formula, space group, method, average volume per atom [Å³/atom], experiment
CaH(BH4), Pmn21, r2SCAN meta-GGA, 9.3, -
Cd4SiS6, Cc, r2SCANh, 23.3, volume 22.78 Å³/atom (diffraction)
Co2CrBr6, Pnn2, r2SCAN+U+rVV10, 24.5, -
Ba4Mg3(CO3)6(C2O4), P-1, PBE0, 12.6, -
NaPt6Zn4In, P4/mmm, r2SCAN meta-GGA, 15.0, -
ZnBe2Se3, Cmc21, r2SCAN meta-GGA, 18.9, -
LiCaIr, P6_3/mmc, r2SCAN meta-GGA, 18.6, -
Ta3Ni3B2P, P-62m, DFT (PBE), 11.8, -
alpha-cesium perrhenate, I4_1/amd, r2SCAN meta-GGA, 21.5, -
LuRh3IrB4, P2_1/m, r2SCAN meta-GGA, 11.5, -
Sr2TiGeO6, Fm-3m, r2SCAN meta-GGA, 11.4, -
KCoCrF6, F-43m, r2SCAN+U, 13.7, -